First-principles data

Q: What does AM05 give for Pb substituting for Cd in chalcopyrite CdGeAs2 in I-42d (1 in 8)?
A: The computed gap between filled and empty levels is 0.000 eV.

Task: estimate the r²SCAN result for the (001) surface of Ti3Ga2N in P4132 (5.1 Å film).
Answer: surface energy 2.15 J/m²

Task: estimate the r²SCAN result for Va_{P}^{×} in CaCo4P2 in P4_2/mnm, No. 136 (28-atom simulation cell).
Answer: spin polarisation near the Fermi level -35.37 % and largest spin moment on one atom 1.681 μB

Q: What does PBEsol give for the (010) surface of BaRh2In5 in Immm (15.6 Å film)?
A: The surface energy is 0.94 J/m².

Q: What does HSE06 give for Pt3Cu2 in C2/m, No. 12?
A: The volume is 14.0 Å³ per atom.

Task: estimate the HSEsol+SOC result for the BaSrIrGa(11-20) surface in R3m, No. 160 (film 4.3 angstroms in thickness).
Answer: computed band gap 0.00 eV

Task: estimate the PBEsol result for HfFePd6 in P4/mmm, No. 123.
Answer: lattice constant a 3.897 Å and lattice constant c 7.771 Å

Q: What does HSE06 give for the Ca2Mg3Ag(10-10) surface in P6_3/mmc, No. 194 (film 10.5 angstroms in thickness)?
A: The density of states within about 0.2 eV of the Fermi level is 0.621 states/eV per atom.

Q: What does HSE06 give for the MgCdTe2(110) surface in Pmc2_1, No. 26 (film 4.0 angstroms in thickness)?
A: The computed smallest direct gap is 3.082 eV.

Q: What does PBEsol give for the Be2SeTe(110) surface in I-42d, No. 122 (film 5.7 angstroms in thickness)?
A: The surface energy is 0.58 J/m².

Task: estimate the MACE-MPA-0 (machine-learned potential) result for Hf5MnFe4 in P4/mmm.
Answer: volume 15.5 Å³ per atom

Q: What does LDA give for Zn_{Ge} in Ni2Ge in P6_3/mmc, No. 194 (1-in-12 replacement)?
A: The density of states within about 0.4 eV of the Fermi level is 0.578 states/eV per atom.

Q: What does PBEsol give for the AlB2-type TiB2(10-11) surface (film 10.1 angstroms in thickness)?
A: The computed band gap is 0.00 eV.
In experiments on bulk TiB2 (P6/mmm), the band gap is 0 eV (a metal, no gap).

Q: What does PBEsol give for BeHg2PbS4 in P-42m, No. 111?
A: The volume is 23.8 Å³ per atom.

Task: estimate the HSEsol result for the Sc2PdCu2(101) surface in P4/mbm, No. 127 (film 12.3 angstroms in thickness).
Answer: work function 3.22 eV

Q: What does r²SCAN give for Va_{Pd}^{×} (site 2 of 5) in Mg3Pd12Ag in P4/mmm, No. 123 (32-atom cell, chemical potentials of the pure elements)?
A: The formation energy is 1.10 eV.

Q: What does r²SCAN give for a neutral Te vacancy (site 1 of 3) in MgCd3SeTe3 in Pmm2 (32-atom cell)?
A: The mean outward shift of the defect site's first shell of neighbours is -0.253 Å and the largest shift of a host atom is 0.906 Å.

Task: estimate the r²SCAN result for the ScZn2(10-10) surface in P6_3/mmc, No. 194 (film 4.5 angstroms in thickness).
Answer: work function 3.59 eV

Q: What does HSE06 give for HfSi2C3 in Imm2, No. 44?
A: The bulk modulus is 198 GPa.

Q: What does HSE06 give for B_{Ge} in Ag2GeS3 in Cmc2_1, No. 36 (1-in-6 replacement)?
A: The computed widest gap near the Fermi level is 1.584 eV and the computed gap between filled and empty levels is 0.000 eV.
In the lab, undoped Ag2GeS3 (Cmc21) shows a band gap of 2.04 eV (powder, UV-vis diffuse reflectance).

Q: What does HISS+SOC give for the Ag2CdSiS3Se(010) surface in Cm, No. 8 (film 15.7 angstroms in thickness) (remark: doubtful: it includes the strain energy of another functional's geometry)?
A: The surface energy is 0.41 J/m².

Task: estimate the PBEsol result for the La2IrPd(010) surface in Amm2, No. 38 (film 3.9 angstroms in thickness).
Answer: work function 2.38 eV

Q: What does HSE06 give for the KCuS(001) surface in Pnma, No. 62 (film 12.4 angstroms in thickness)?
A: The mean distance to the nearest neighbour is 2.460 Å, the distance between the film's outermost nuclei is 11.76 Å and the shortest distance between two atoms is 2.124 Å.

Q: What does PBEsol+D3 give for Sn_{Se} in wurtzite MgSe in P6_3mc, No. 186 (1-in-24 replacement)?
A: The computed widest gap near the Fermi level is 1.120 eV.
In experiments on undoped MgSe (zincblende, F-43m), the band gap is 4.0 eV.